## spinel V3O4
HSE results
magnetic moment: 1.00 μ_B/atom

## Al2NiCo (#63)
GGA-PBE results
magnetic moment: 0.10 μ_B/atom

## Ir5VMg2C2 (#127)
GGA-PBE results
magnetic moment: 0.01 μ_B/atom

## W3MnCs2O12 (#166)
PBE+U results
magnetic moment: 0.17 μ_B/atom

## PtNi (#166), (0001) biaxial strain, ε∥ = +2%, ε⊥ = 0
DFT-LDA results
magnetic moment: 0.50 μ_B/atom
lab value: unstrained Ni0.5Pt0.5 (alloy, Fm-3m): saturation moment per atom 0.22 μB (average moment per atom)

## Mn2FeAgO6 (#146)
r²SCAN results
magnetic moment: 0.10 μ_B/atom

## Mo2Fe (#164), P-3m1 ordered phase, 67% dissimilar pairs
vdW-DF-cx results
magnetic moment: 0.66 μ_B/atom

## MnMgSeTe (#25)
PBEsol+U results
remark: not the ground state
magnetic moment: 1.25 μ_B/atom

## CrCuK4S4 (#23)
GGA-PBEsol results
magnetic moment: 0.30 μ_B/atom

## tetrataenite (FeNi)
r²SCAN results
magnetic moment: 1.76 μ_B/atom
lab value: FeNi (alloy, Fm-3m): saturation moment per atom 1.64 μB (magnetic induction)

## LiSrTiH6 (F-43m), -2% uniaxial strain along [111]
RPBE results
magnetic moment: 0.11 μ_B/atom

## cubic elpasolite VKRb2F6, uniaxial [111] strain of -3.6%
WC results
magnetic moment: 0.20 μ_B/atom